DFT results

Cd2Hg2ZnTe5 (R3m)
functional: r²SCAN
lattice constant a: 4.577 Å
c: 56.23 Å

SnPbCs2ICl5 (Pmmm, #47)
functional: GGA-PBE
calculated electronic band gap: 1.18 eV

(110) chalcopyrite AlCuSe2 surface (I-42d, #122), 3.9 Å film
functional: MACE-MPA-0 (machine-learned potential)
surface formation energy: 0.34 J/m^2

tungsten vanadium molybdenum silicide (W2VMoSi8) (P-1, #2)
functional: GGA-PBEsol
calculated electronic band gap: 0.00 eV

PdSeS (Pca21)
functional: GGA-PBEsol
lattice constant a: 7.574 Å
b-axis lattice constant: 5.703 Å
c: 5.601 Å

TaSe2 (P63/mmc), sheet, 2 layers
functional: WC
D(E_F): 0.917 states/eV per atom

indium bismuth fluoride (InBiF4) (P2_1, #4)
functional: SevenNet-0 (machine-learned potential)
remark: doubtful: it relaxed to a cell whose proportions differ from the given one's by over 8%
V/N: 22.5 A^3/atom

Na3Li3Bi2 (P-6m2)
functional: GGA-PBE
lattice constant a: 5.180 Å
c: 9.227 Å
crystallographic density D_x: 3.933 g/cc
avg. NN distance r_NN: 3.013 Å
minimum nearest-neighbour distance: 2.990 Å

zinc cadmium mercury telluride (ZnCd2Hg3Te6) (P1, #1)
functional: r²SCAN
hole effective mass (harmonic mean over directions): 0.107 m₀
ZnHgTe2–CdHgTe2 mixing energy (Cm endmembers as reference): 1.906 meV per atom

niobium tungsten molybdenum silicide (NbWMoSi6) (I4mm, #107)
functional: BLYP
DOS within ~0.4 eV of E_F: 0.227 states/eV per atom

BiSb3Te6 (Cm, #8), sheet, 1 layer
functional: PBE+D3(BJ)
cleavage energy: 0.45 J/m^2

Rb2SbCl6 (Fm-3m, #225), neutral O at an interstitial site, 36-atom cell
functional: GGA-PBEsol
DOS within ~0.4 eV of E_F: 0.185 states/eV per atom

lanthanum niobium oxide (LaNbO4) (I4_1/a, #88)
functional: MACE-MPA-0 (machine-learned potential)
V/N: 14.5 A^3/atom
expt.: LaNbO4 (C2/c): volume = 13.95 Å³/atom (diffraction)

PtPdGe2 (Pmc21)
functional: PET-OMAD-S (machine-learned potential)
bulk modulus K: 145 GPa

Mn-Fe compound MnFe5 (C2/m, #12)
functional: GGA-PBEsol
lattice constant a: 8.333 Å
b-axis lattice constant: 3.936 Å
c: 4.819 Å
crystallographic density D_x: 8.586 g/cc
avg. NN distance r_NN: 2.406 Å
conventional unit cell angle β: 125.1 deg

(100) SiGe surface (Pmma, #51), 7.9 Å film, hydrogen-capped
functional: PET-OMAD-S (machine-learned potential)
E_surf with the bulk solid and H2 molecules as reference states: 0.219 J/m^2

Al5GaAs3P3 (Pmm2, #25)
functional: GFN1-xTB (tight binding)
V/N: 21.7 A^3/atom

ScAgP2S6 (P-31c)
functional: r²SCAN+D3(BJ)
hole effective mass (harmonic mean over directions): 2.199 m₀

platinum nickel silicide (Pt3NiSi4) (P2_1/m, #11), (010)-oriented surface, 8.8 Å film
functional: r²SCAN+rVV10
workfunction: 5.03 eV

barium tantalum sulfide (BaTaS3) (P6_3/mmc, #194), neutral vacant Ta site, 30-atom cell
functional: GGA-PBE
mean radial displacement of the defect's first coordination shell (positive outward): 0.065 Å
maximum host-atom displacement: 0.389 Å

lithium niobium osmium oxide (Li2NbOsO6) (R3, #146), Pd substituting for Li (site 1 of 2), 1 in 8
functional: DFT-LDA
lattice constant a: 5.085 Å
c: 13.55 Å
⟨d⟩ from the doped site to its 3 NNs: 2.104 Å
change in average atomic volume: 1.438 %

zirconium titanium nitride (Zr2Ti3N5) (C2/m, #12), (001)-oriented surface, 19.5 Å film
functional: GGA-PBEsol
surface formation energy: 2.16 J/m^2

Ti3Co3Ge2Si (P3)
functional: PBE+D2
remark: doubtful: the average over energy may be far from the value at the Fermi level itself, and can even change the other way
DOS within ~0.4 eV of E_F: 0.737 states/eV per atom

NiPdSeTe (P3m1, #156)
functional: GGA-PBE
lowest optical-branch frequency at the BZ center (negative for an imaginary mode): 76.27 cm^-1